Calculated properties

MEAM (force field) predicts that MnCoNi2 (space group Pmmm) (+0.75% biaxial strain in the (001) plane) has a volume of 11.4 Å³/atom.

PBEsol gives MoHfMn<sub>2</sub>O<sub>8</sub> (space group Cmmm) a G<sub>VRH</sub> of 110.0 GPa, a VRH Young's modulus of 285.5 GPa, a largest local magnetic moment (spin contribution) of 2.553 Bohr magnetons, a polycrystalline Poisson's ratio ν (Hill average) of 0.297, a polycrystalline longitudinal sound velocity of 7.485 km s⁻¹ and a polycrystalline shear wave velocity of 4.019 km s⁻¹.

rMGGAC gives TlHgAsSe (space group R3m) a calculated electronic band gap of 0.00 eV.

PET-OMat-S (machine-learned potential) predicts that Zn<sub>4</sub>Au<sub>5</sub>Si (space group P4/mmm) has a single-crystal elastic constant C11 of 104.9 GPa, a single-crystal elastic constant C12 of 105.2 GPa, a single-crystal elastic constant C13 of 106.6 GPa, a single-crystal elastic constant C33 of 116.3 GPa and a single-crystal elastic constant C44 of 22.73 GPa.

PBEsol gives RhLiCs<sub>2</sub>F<sub>6</sub> (space group P-3m1) (uniaxial strain ε = -1% along [11-20]) a strain energy per atom of 0.201 meV per atom and an axial stress under uniaxial loading (tensile positive) of -0.373 GPa.

vdW-DF-cx gives ZrMo2O8 (space group C2/m) (-1.6% uniaxial strain along [001]) a m<sub>e</sub>* of 0.95 m0.

PBEsol predicts that Ni<sub>2</sub>Cr<sub>3</sub>Y (space group P6/mmm) has a volume of 13.7 Å³/atom.

r2SCAN gives Mo<sub>2</sub>W<sub>2</sub>RuTa (space group I4/mmm) a calculated electronic band gap of 0.00 eV.

r2SCAN+rVV10 predicts that Ni<sub>6</sub>FeZr (space group P4/mmm) has a formation energy of -0.22 eV/atom.

PBEsol predicts that Mn<sub>6</sub>Te<sub>5</sub>S (space group R3) has a largest local magnetic moment (spin contribution) of 3.726 Bohr magnetons.

LDA predicts that Cd<sub>5</sub>PbSe<sub>4</sub>Te<sub>2</sub> (space group P3m1) has a calculated E<sub>g</sub>^dir of 0.247 eV.

r2SCAN predicts that GaPdCa (space group P2<sub>1</sub>/c) has a cell parameter a of 5.908 Å, a b-axis lattice constant of 5.797 Å, a unit-cell edge length c of 7.931 Å, a D<sub>calc</sub> of 5.779 g/cc, an average nearest-neighbor distance ⟨d<sub>NN</sub>⟩ of 2.657 Å and a lattice angle β of the conventional cell of 113.8 deg.

vdW-DF3-opt1 gives ZnMgC (space group P4<sub>2</sub>/mmc) a volume of 12.2 Å³/atom.

PET-OMAD-S (machine-learned potential) predicts that Sc<sub>2</sub>Te<sub>3</sub> (space group Fddd) (pressurized to 2 GPa) has a volume of 27.2 Å³/atom. Experimentally, Sc2Te3 (Fddd) at ambient pressure has a volume of 29.41 Å³/atom (298 K, diffraction).

HSEsol predicts that Si<sub>2</sub>CAs<sub>4</sub> (space group Aea2) has a calculated E<sub>g</sub>^dir of 0.981 eV.

PBEsol predicts that TeSe<sub>3</sub>O (space group P1) (biaxial ε<sub>∥</sub> = +1.5%, (001) plane) has a reciprocal of the direction-averaged inverse hole effective mass of 0.754 m0, a strain energy per atom of 1.387 meV per atom and a mean in-plane stress σ<sub>∥</sub> (positive = tensile) of 0.610 GPa.

HSE06 predicts that In2Ga3Al3P8 (space group P3m1) (remark: doubtful) has a m<sub>e</sub>* of 0.32 m0.

r2SCAN gives RhRb<sub>3</sub>H<sub>6</sub> (space group Fm-3m) (pressurized to 3 GPa) a median optical transition energy of 7.476 eV.

r2SCAN gives MgAg<sub>2</sub>I<sub>4</sub> (space group Cmmm) (remark: doubtful) a reciprocal of the direction-averaged inverse hole effective mass of 0.442 m0.

r2SCAN predicts that Sn<sub>2</sub>Pd<sub>2</sub>Nd (space group I4/mmm) (remark: doubtful: the cell isn't fully relaxed) has a magnetization M of 0.74 μB per atom.

TPSS predicts that LiS (space group P6<sub>3</sub>/mmc) (biaxial ε<sub>∥</sub> = +1.5%, (0001) plane) has a calculated E<sub>g</sub>^dir of 1.469 eV.

rev-vdW-DF2 predicts that AlBN2 (space group Pmm2) (at 2 GPa) has a reciprocal of the direction-averaged inverse hole effective mass of 1.281 m0.

PBEsol predicts that Al<sub>6</sub>Ag<sub>5</sub> (space group Immm) has an electronic density of states near the Fermi level (within about 0.4 eV) of 0.324 states/eV per atom.

r2SCAN predicts that Ti<sub>5</sub>Co<sub>6</sub>Nb (space group Cmmm) (pressurized to 8 GPa) has a spin polarization near E<sub>F</sub> of 66.15 % and a largest local magnetic moment (spin contribution) of 1.381 Bohr magnetons.

optB88-vdW gives 2H-TaLiSe<sub>2</sub> (space group P6<sub>3</sub>/mmc) a calculated electronic band gap of 0.70 eV.

PBEsol predicts that V<sub>4</sub>CaO<sub>10</sub> (space group Pmm2) (spin polarisation off) has a volume of 12.6 Å³/atom.

r2SCAN predicts that SnTi<sub>4</sub>C<sub>2</sub>Se (space group P-6m2) has a cell parameter a of 3.218 Å, a unit-cell edge length c of 12.69 Å, a D<sub>calc</sub> of 6.030 g/cc and an average nearest-neighbor distance ⟨d<sub>NN</sub>⟩ of 2.314 Å.

optB88-vdW predicts that BiSnO<sub>4</sub> (space group I-4m2) has a volume of 16.6 Å³/atom.

TASK predicts that InAlTe2 (space group I-42d) has a reciprocal of the direction-averaged inverse hole effective mass of 0.522 m0.

r2SCAN gives CoMn<sub>3</sub>Y<sub>2</sub>Si<sub>4</sub> (space group P-4m2) (remark: doubtful) a G<sub>VRH</sub> of 87.03 GPa, a VRH Young's modulus of 210.0 GPa, a single-crystal elastic constant C11 of 201.2 GPa, a single-crystal elastic constant C12 of 74.73 GPa, a single-crystal elastic constant C13 of 75.15 GPa and a single-crystal elastic constant C33 of 220.5 GPa.

PET-OMAD-S (machine-learned potential) gives PtLa<sub>4</sub>Se<sub>3</sub> (space group Cmmm) (uniaxial strain ε = -1% along [010]) a volume of 27.3 Å³/atom.

MGGAC predicts that AuAg<sub>9</sub> (space group Pmmm) (remark: doubtful: the k-mesh, or the interpolation on it, may be too coarse) has an electronic density of states near the Fermi level (within about 0.2 eV) of 0.257 states/eV per atom.